DFT results

formula & space group & case & theory & remark & result & lab value \\
\hline
MgCdBe$_{2}$Te$_{4}$ & P3m1 & - & WC & - & atomic volume 27.5 Å³ per atom & - \\
BaLaTi$_{2}$S$_{5}$ & P4/mmm & - & HSEsol & - & near-Fermi-level density of states (DOS, window half-width ≈ 0.2 eV) 0.241 states/eV per atom & - \\
Cs2InBr5 & P4/mmm & on the lattice of Cs2InCl5 & DD-r2SCANH & - & calculated E$_{g}$ (direct) 4.399 eV & - \\
CaMn2O3 & Cmmm & on the lattice of CaCu2O3 & DFT (PBEsol) & - & near-Fermi-level density of states (DOS, window half-width ≈ 0.2 eV) 0.326 states/eV per atom; spin polarisation near the Fermi level -48.68 %; largest local spin magnetic moment μ$_{spin}$ 2.822 μ_B & - \\
Cs$_{2}$AlInC$_{4}$O$_{12}$ & P$\bar{1}$ & constrained to the Cs$_{2}$AlGaC$_{4}$O$_{12}$ lattice & GW (G0W0@HSE06) & - & calculated VBM–CBM gap 7.50 eV & - \\
Co$_{2}$Pb$_{5}$ & R$\bar{3}$m & - & WC & - & near-Fermi-level density of states (DOS, window half-width ≈ 0.2 eV) 0.730 states/eV per atom & - \\
Zn$_{2}$Pt$_{3}$ & R$\bar{3}$m & - & PET-OMat-S (machine-learned potential) & - & bulk elastic modulus 158 GPa & - \\
CsCl-type PuSe & - & - & SevenNet-l3i5 (machine-learned potential) & without LO-TO splitting & ω$_{max}$(Γ) 102 cm^-1 & - \\
Ta6CoC3S6 & C2/m & - & MACE-MPA-0 (machine-learned potential) & - & atomic volume 14.7 Å³ per atom & - \\
MnFeCo$_{2}$Ni$_{6}$ & P2$_{1}$/m & - & HSE06 hybrid DFT & doubtful: it includes the strain energy of another functional's geometry & enthalpy of formation -0.14 eV/atom & - \\
Ga4NP2As & Cm & +3% uniaxial strain along [001] & r2SCAN meta-GGA & - & first-shell N bond distance (max.) 2.139 Å; average lateral strain -0.664 % & - \\
cubic ScN & - & +1.5% (110) biaxial strain & HSE12 & - & atomic volume 11.6 Å³ per atom & unstrained ScN (Fm-3m): volume = 11.39 Å³/atom (diffraction) \\
Co$_{3}$Ga$_{2}$Sn$_{2}$ & R$\bar{3}$m & - & r2SCAN meta-GGA & - & enthalpy of formation 0.04 eV/atom & - \\
Nb$_{2}$Ti$_{2}$BiSb & I4mm & - & HSE06 hybrid DFT & - & near-Fermi-level density of states (DOS, window half-width ≈ 0.2 eV) 0.574 states/eV per atom; Voigt–Reuss–Hill shear modulus 22.68 GPa; Young's modulus (Voigt–Reuss–Hill average) 63.42 GPa; c$_{11}$ 107.5 GPa; c$_{12}$ 90.05 GPa; c$_{13}$ 90.04 GPa & - \\
Zr3Cr2C2N3 & I4mm & - & r2SCAN meta-GGA & - & lattice parameter a 3.192 Å; c lattice constant 22.44 Å; density 6.447 g/cm3; ⟨d$_{NN}$⟩ 2.171 Å & - \\
Zr$_{2}$PtS$_{2}$Se$_{4}$ & P3m1 & - & r2SCAN+rVV10 & - & calculated E$_{g}$ (direct) 1.004 eV & - \\